Q: What does r²SCAN shifted to the HSE06 gap give for TaPtAl (F-43m)?
A: The long-wavelength limit of the optical refractive index n_∞ is 4.23, the electronic contribution to the dielectric constant is 17.9, the refractive index at a wavelength of 589 nm is 5.20, the direct absorption edge (α = 1 μm⁻¹) is 1.21 eV, the calculated absorption onset energy minus bandgap is 0.00 eV and the direct absorption edge (α = 10 μm⁻¹) is 1.66 eV.

Task: estimate the r²SCAN shifted to the HSE06 gap result for Sr-celsian (strontium aluminosilicate) (C2/c).
Answer: long-wavelength limit of the optical refractive index n_∞ 1.56, electronic contribution to the dielectric constant 2.44, refractive index at a wavelength of 589 nm 1.57, static electronic birefringence 0.016, birefringence value (Δn) at λ = 589 nm 0.016 and Abbe number 75
Experimentally, it has a refractive index of 1.5741 (at 589 nm, least principal value, immersion).

Q: What does r²SCAN+rVV10 shifted to the HSE06 gap give for C₁₇H₁₁IN₆ (Cc)?
A: The long-wavelength limit of the optical refractive index n_∞ is 1.87, the electronic contribution to the dielectric constant is 3.51, the refractive index at a wavelength of 589 nm is 2.21, the static electronic birefringence is 0.302, the birefringence value (Δn) at λ = 589 nm is 0.289 and the direct absorption edge (α = 1 μm⁻¹) is 2.13 eV.

Q: What does r²SCAN+rVV10 shifted to the HSE06 gap give for Cs₂SnSe₂S (C2/m)?
A: The long-wavelength limit of the optical refractive index n_∞ is 2.04, the electronic contribution to the dielectric constant is 4.16, the refractive index at a wavelength of 589 nm is 2.14, the static electronic birefringence is 0.184, the birefringence value (Δn) at λ = 589 nm is 0.233 and the Abbe number is 13.

Q: What does r²SCAN shifted to the HSE06 gap give for barium pyroarsenate (P1̄)?
A: The long-wavelength limit of the optical refractive index n_∞ is 1.73, the electronic contribution to the dielectric constant is 2.98, the refractive index at a wavelength of 589 nm is 1.75, the static electronic birefringence is 0.014, the birefringence value (Δn) at λ = 589 nm is 0.015 and the Abbe number is 53.

Q: What does r²SCAN shifted to the HSE06 gap give for YAuO2 (R-3m)?
A: The long-wavelength limit of the optical refractive index n_∞ is 2.24, the electronic contribution to the dielectric constant is 5.02, the refractive index at a wavelength of 589 nm is 2.35, the static electronic birefringence is 0.127, the birefringence value (Δn) at λ = 589 nm is 0.191 and the Abbe number is 14.

Task: estimate the r²SCAN+rVV10 shifted to the HSE06 gap result for Fr₂NaGdCl₆ (Fm3̄m).
Answer: long-wavelength limit of the optical refractive index n_∞ 1.66, electronic contribution to the dielectric constant 2.76, refractive index at a wavelength of 589 nm 1.68, Abbe number 56, direct absorption edge (α = 1 μm⁻¹) 6.40 eV and calculated absorption onset energy minus bandgap 0.07 eV

Q: What does r²SCAN+rVV10 shifted to the HSE06 gap give for CmH₂Cl (P3̄m1)?
A: The long-wavelength limit of the optical refractive index n_∞ is 2.20, the electronic contribution to the dielectric constant is 4.83, the refractive index at a wavelength of 589 nm is 2.29, the static electronic birefringence is 0.148, the birefringence value (Δn) at λ = 589 nm is 0.187 and the Abbe number is 15.

Task: estimate the r²SCAN+rVV10 shifted to the HSE06 gap result for Re2OCl8 (C2/m).
Answer: long-wavelength limit of the optical refractive index n_∞ 2.50, electronic contribution to the dielectric constant 6.24, static electronic birefringence 0.669, birefringence value (Δn) at λ = 589 nm 1.131, direct absorption edge (α = 1 μm⁻¹) 1.24 eV and calculated absorption onset energy minus bandgap 0.03 eV

Task: estimate the r²SCAN shifted to the HSE06 gap result for Cs₂HgOsF₆ (C2/m).
Answer: long-wavelength limit of the optical refractive index n_∞ 1.62, electronic contribution to the dielectric constant 2.61, refractive index at a wavelength of 589 nm 1.64, static electronic birefringence 0.010, birefringence value (Δn) at λ = 589 nm 0.013 and direct absorption edge (α = 1 μm⁻¹) 4.36 eV

Task: estimate the r²SCAN+U shifted to the HSE06 gap result for La₂MgCrO₆ (P1̄).
Answer: long-wavelength limit of the optical refractive index n_∞ 2.17, electronic contribution to the dielectric constant 4.70, refractive index at a wavelength of 589 nm 2.24, static electronic birefringence 0.140, birefringence value (Δn) at λ = 589 nm 0.188 and direct absorption edge (α = 1 μm⁻¹) 3.16 eV

Task: estimate the r²SCAN+rVV10 shifted to the HSE06 gap result for PaOSeI (R3m).
Answer: long-wavelength limit of the optical refractive index n_∞ 2.94, electronic contribution to the dielectric constant 8.63, refractive index at a wavelength of 589 nm 3.68, static electronic birefringence 0.159, birefringence value (Δn) at λ = 589 nm 0.089 and direct absorption edge (α = 1 μm⁻¹) 1.75 eV